First-principles data

1. V3B2 in P4/mbm: DFT (PBEsol) mean density of states in a window of roughly ±0.2 eV centred on EF 0.363 states/eV per atom
2. FePTe in P2₁/c: DFT (r2SCAN) a-axis length 6.047 Å, b 5.939 Å, unit-cell edge length c 6.031 Å, theoretical density 7.160 g/cm^3, mean nearest-neighbor separation 2.329 Å, conventional unit cell angle β 113.3 °
3. Pb2SeTe in I41/amd, (100) surface, 6.3 Å film: DFT (PBEsol) calculated Eg (direct) 0.978 eV [experiment: bulk PbSe0.5Te0.5 (alloy, Fm-3m): band gap 0.3 eV (300 K, optical gap)]
4. YGe₂TaO₈ in I4̄m2, neutral Ge-site vacancy (V(Ge)) (site 2 of 2), 36-atom cell: DFT (PBEsol) net spin magnetic moment per cell 4.001 Bohr magnetons, max. atomic spin moment ms 0.588 Bohr magnetons
5. CaIrGaAl (001) surface in C2/m, 7.1 Å film: hybrid DFT (HSE06) (remark: doubtful) WF 3.90 eV
6. SrSbO2Cl in Cmcm, neutral Sb-on-Sr antisite, 30-atom cell, from the pure elements: DFT (PBEsol) defect formation enthalpy ΔHf 6.15 eV
7. monoclinic indium vanadate in C2/m, Ge incorporated on the In sublattice (Ge(In)) (site 2 of 2), 1 in 4: r2SCAN+D3(BJ) substitutional energy 2.02 eV
8. Rb4O8I3Cl in Imm2: DFT (r2SCAN) hole effective mass mh* harmonically averaged over directions 1.103 m0, energy relative to the composition-weighted average of RbO₂Cl and RbO₂I in their Cmcm forms 7.159 meV per atom